Computed values

PBEsol gives MnGa4 [Im-3m] (at 8 GPa) a DOS within ~0.4 eV of EF of 0.421 states/eV per atom, an ω_max(Γ) of the simulation cell of 392.1 1/cm and a maximum local spin moment of 0.856 μB. In experiments on MnGa4 (Im-3m), the ordered moment is 0.8 μB (for Mn, at 1.5 K, by neutron powder diffraction, on a polycrystal). LDA predicts that Mg2La2Ag2Si3Ge [C2] has a DOS within ~0.4 eV of EF of 0.368 states/eV per atom and an E_mix (ref. MgLaAgSi2 and MgLaAgGe2, both I-4m2) of 1.917 meV/atom.